Within r²SCAN-L, SrPdSb (P-6m2, hexagonal) (+2% uniaxial strain parallel to [1-100]) is found to have a volume per atom of 27 Å³ per atom. M-type LuTaO4 (C2/c) (-1.5% uniaxial strain along [001]) was studied in PBEsol, where its volume per atom equals 12 Å³ per atom. When unstrained LuTaO4 (P2/c) is measured, the volume is 11.92 Å³/atom (diffraction). Within r²SCAN+D3(BJ), Cu2InGaSe4 (I-4, tetragonal) is found to have a volume per atom of 24 Å³ per atom. Within r²SCAN, SrCaPb2O6 (Pmc21) is found to have a volume per atom of 14 Å³ per atom. CuCd2GaSe4 (I-42m, tetragonal) was studied in HSE06, where its volume per atom equals 25 Å³ per atom. Ga2NP (R3m, rhombohedral) ((0001) biaxial strain, ε = -3%) was studied in SevenNet-0 (machine-learned potential), where its volume per atom equals 16 Å³ per atom. Hg2Zn3S5 (R3m, rhombohedral) (+1% uniaxial strain parallel to [11-20]) was studied in r²SCAN, where its volume per atom equals 22 Å³ per atom. Y2O2IBr (C2/m, monoclinic) was studied in r²SCAN+D3(BJ), where its volume per atom equals 22 Å³ per atom. Within HISS, Ca2Au2CoNiP4 (C222) (remark: doubtful: the cell isn't fully relaxed) is found to have a volume per atom of 17 Å³ per atom. Within r²SCAN, NbRh5 (Cmmm, orthorhombic) ((001) biaxial strain, ε = +2.4%) is found to have a volume per atom of 15 Å³ per atom. TaAlW2 (Fm-3m, cubic) was studied in LDA, where its volume per atom equals 15 Å³ per atom. Within r²SCAN, Hf4AlPb (I422, tetragonal) is found to have a volume per atom of 22 Å³ per atom. Within r²SCAN, RbCO3 (R-3c, rhombohedral) ((11-20) biaxial strain, ε = -2.4%) is found to have a volume per atom of 20 Å³ per atom. Experiment gives unstrained RbCO3 (P21/c) a volume of 15.37 Å³/atom (diffraction). Within MACE-MPA-0+D3(BJ) (machine-learned potential), InAl2B2N5 (Imm2) (-1.5% uniaxial strain along [001]) is found to have a volume per atom of 9 Å³ per atom. Within HSE06, CuAl2 (copper dialuminide) (Cmmm, orthorhombic) is found to have a volume per atom of 15 Å³ per atom. In the lab, CuAl2 (I4/mcm) shows a volume of 14.96 Å³/atom (diffraction). VTiSiC3 (P3m1, trigonal) was studied in PET-OMat-S (machine-learned potential), where its volume per atom equals 12 Å³ per atom. Within LDA, HfZrGe2 (P4/mmm, tetragonal) is found to have a volume per atom of 19 Å³ per atom. Pt2CuAl (I4/mmm, tetragonal) was studied in optPBE-vdW, where its volume per atom equals 14 Å³ per atom. Within r²SCAN+D3(BJ), NbTe3Se8 (C2/m, monoclinic) is found to have a volume per atom of 27 Å³ per atom. Within r²SCAN, Cs3K2LiSb2 (R-3m, rhombohedral) is found to have a volume per atom of 42 Å³ per atom. TiCu3 (Pm-3m) was studied in PBEsol, where its volume per atom equals 13 Å³ per atom. TaRh2 (Cmcm, orthorhombic) ((010) biaxial strain, ε = -2.4%) was studied in HISS, where its volume per atom equals 14 Å³ per atom. NiAl2 (P-62m, hexagonal) was studied in LAK, where its volume per atom equals 13 Å³ per atom. SiSn (P-6m2) (at 1.5 GPa) was studied in r²SCAN+D3(BJ), where its volume per atom equals 26 Å³ per atom.